DFT results

Q: What does GGA-PBEsol give for cubic PbZrO₃ (Pm-3m)?
A: The theoretical bandgap is 2.34 eV.

Experimentally, H2NiO2 (P-3m1) has a band gap of 3.5 eV (powder, UV-Vis diffuse reflectance edge).
Q: What does r2SCAN+rVV10 give for H2NiO2 (P-3m1)?
A: The theoretical bandgap is 2.54 eV.

Q: What does HSE06@PBE give for Ag₆BiSbSe₆ (R3) (+1.5% shear, axes [11-20] and [1-100])?
A: The theoretical bandgap is 1.38 eV.

Q: What does GW (G₀W₀@LDA) give for Al₃P₂As (P3m1)?
A: The theoretical bandgap is 1.84 eV.

Task: estimate the r²SCAN result for BaCaYNbO₆ (F-43m).
Answer: theoretical bandgap 3.45 eV

Measurements on SrTe (Fm-3m) find a smallest direct gap of 3.6 eV (optical spectroscopy).
Task: estimate the GW (G₀W₀@LDA) result for rock-salt SrTe (Fm-3m).
Answer: theoretical bandgap 2.91 eV

As measured, Si0.5Ge0.5 (alloy, amorphous) has an optical gap of 1.45 eV (film, hydrogenated a-Si,Ge:H, about 50 at.% Ge, glow discharge, Tauc plot).
Q: What does r²SCAN give for SiGe (P3m1)?
A: The theoretical bandgap is 0.64 eV.

Q: What does rVV10 give for In2B3Sb5 (Fmm2) (at 0.5 GPa)?
A: The theoretical bandgap is 0.00 eV.

Q: What does mBJ give for SnSi₃O₈ (Immm)?
A: The theoretical bandgap is 5.19 eV.

Q: What does PBE+D3(BJ) give for Zr5S7Se3 (P3m1) (remark: doubtful: the gap is so narrow that the bands may be crossed or inverted)?
A: The theoretical bandgap is 0.02 eV.

Measurements on unstrained GeO2 (rutile, P42/mnm) find a band gap of 4.6 eV.
Q: What does LAK give for GeO2 (Pccn) (+4.5% biaxial strain in the (001) plane, other dimensions held)?
A: The theoretical bandgap is 3.35 eV.

Task: estimate the GGA-PBEsol result for ZrNb (P2₁/m).
Answer: theoretical bandgap 0.00 eV

Q: What does GGA-PBE give for La4MgOS6 (P63mc) (+3% uniaxial strain along [0001], other dimensions held)?
A: The theoretical bandgap is 2.69 eV.

Q: What does TPSS give for Ti₃Co₃GeSi₂ (P-62m) (at 12 GPa)?
A: The theoretical bandgap is 0.00 eV.

Q: What does mBJ give for Na₂Zn₂O₃ (P2₁/c) (under biaxial strain of -3.6% in the (100) plane)?
A: The theoretical bandgap is 3.27 eV.

Q: What does GGA-PBE give for CdHgTe₂ (P-6m2)?
A: The theoretical bandgap is 0.00 eV.